Calculated properties

At the GLLB-SC level, monoclinic K<sub>6</sub>TaNbSe<sub>16</sub> (C2, #5) (+2% equibiaxial strain in (001)) shows a calculated band gap of 1.46 eV. At the DFT-PBEsol level, MgFeF4 (Cmmm) (-1.5% uniaxial strain along [001]) shows a calculated band gap of 0.00 eV. At the WC level, fcc Ni ((111)-layered antiferromagnetic order) (remark: doubtful) shows a DOS within ~0.4 eV of E<sub>F</sub> of 2.053 states/eV per atom. At the PW91 level, monoclinic HfTi<sub>2</sub>NbN<sub>4</sub> (P2/m, #10) shows an atomic volume of 10.5 Å³/atom. According to PET-OMAD-S (machine-learned potential), tetragonal NaAlH<sub>4</sub> (I4<sub>1</sub>/a, #88) (-3% equibiaxial strain in (001)) has a strain energy E<sub>s</sub> of 3.367 meV/atom and an average in-plane stress (σ<sub>xx</sub> + σ<sub>yy</sub>)/2 (tensile > 0) of -1.714 GPa. At the DFT-PBEsol level, cubic Li<sub>3</sub>Pb (Fm-3m, #225) shows an atomic volume of 18.1 Å³/atom. In experiments on it, the volume is 18.69 Å³/atom (diffraction). According to PET-OMat-S (machine-learned potential), rhombohedral SnGeSTe (R3m, #160) has an atomic volume of 27.2 Å³/atom. According to SCAN, monoclinic CoAu<sub>2</sub>Cu (C2/m, #12) has a magnetization M of 0.48 μB per atom. At the DFT-PBE level, monoclinic Ba<sub>3</sub>Cu<sub>2</sub>As<sub>4</sub> (C2/m, #12) shows a DOS within ~0.2 eV of E<sub>F</sub> of 0.562 states/eV per atom. According to MACE-MPA-0 (machine-learned potential), Pt8Ge3Si (P-6m2) has a formation energy of -0.32 eV per atom. At the DFT-PBE level, orthorhombic MnFe<sub>2</sub> (Cmmm, #65) shows a calculated band gap of 0.00 eV. At the vdW-DF-C09 level, a 2D form of ZrSSe (biaxially strained in plane by -0.8%) shows an electron effective mass of 0.37 mₑ. At the DFT-PBEsol level, bcc W shows a DOS within ~0.2 eV of E<sub>F</sub> of 0.450 states/eV per atom, a mean carrier speed at the Fermi energy of 8.220 10⁵ m/s, a shear modulus (VRH average) of 157.2 GPa, an aggregate Young's modulus Y (VRH) of 406.6 GPa, a C<sub>11</sub> of 547.5 GPa and a C<sub>12</sub> of 216.8 GPa. Measurements on W (Im-3m) find a shear modulus of 160 GPa (isotropic-solid value), a Young's modulus of 407 GPa (bcc, 293 K), a C11 of 513 GPa (single crystal) and a C12 of 200 GPa (single crystal, 298 K). According to revPBE, rock-salt AgF (Fm-3m) has a mean carrier speed at the Fermi energy of 2.130 10⁵ m/s. According to LDA (VWN), rhombohedral BiAlO<sub>3</sub> (R3m, #160) has a direction-averaged hole mass m<sub>h</sub> (harmonic mean) of 1.391 mₑ. According to DFT-PBE, rhombohedral HgSnSTe (R3m, #160) has a mass per unit volume of 7.431 g/cm3, a mean nearest-neighbour (NN) spacing of 2.934 Å, a unit-cell parameter a of 4.255 Å, a unit-cell edge length c of 20.48 Å and a mean bond length between the Hg site and its 6 nearest neighbours of 2.999 Å. At the DFT-PBEsol level, half-Heusler MgAuSn (F-43m) shows a formation energy of -0.41 eV per atom. According to DFT-PBE, Ba2FeNbO6 (P4/mmm) has a DOS within ~0.2 eV of E<sub>F</sub> of 0.242 states/eV per atom, a spin polarisation in the vicinity of the Fermi level of -52.02 % and a largest local magnetic moment (spin contribution) of 3.566 Bohr magnetons. According to MACE-MPA-0 (machine-learned potential), rhombohedral PtNi<sub>3</sub>Pb<sub>4</sub> (R3m, #160) (remark: without LO-TO splitting) has a maximum zone-center phonon frequency (no LO-TO splitting) of 148 cm-1. According to DFT (LDA), rhombohedral TaSTe (R3m, #160) (in the ReSTe lattice) has a DOS within ~0.2 eV of E<sub>F</sub> of 1.347 states/eV per atom and a mean carrier speed at the Fermi energy of 2.033 10⁵ m/s. According to PBEsol+D3, alpha-BeCl<sub>2</sub> (+3.6% equibiaxial strain in (001)) has a calculated E<sub>g</sub>^dir of 6.808 eV. At the DFT-PBEsol level, orthorhombic HfTi<sub>3</sub>Si<sub>4</sub> (Pmmm, #47) (+2.25% shear deformation between [001] and [100]) shows a mean nearest-neighbour (NN) spacing of 2.598 Å, a smallest first-neighbour distance of silicon of 2.567 Å and a longest center-to-vertex distance in the Si coordination polyhedron of 2.895 Å. At the AM05 level, TiO2 (P42/nmc) shows an electron effective mass of 0.71 mₑ. When TiO2 (anatase, I41/amd) is measured, the electron mass is 1 m_e (approximate). According to MEAM (force field), monoclinic Fe<sub>3</sub>CoNi<sub>8</sub> (P2/m, #10) (+1.5% equibiaxial strain in (010)) has an atomic volume of 11.4 Å³/atom.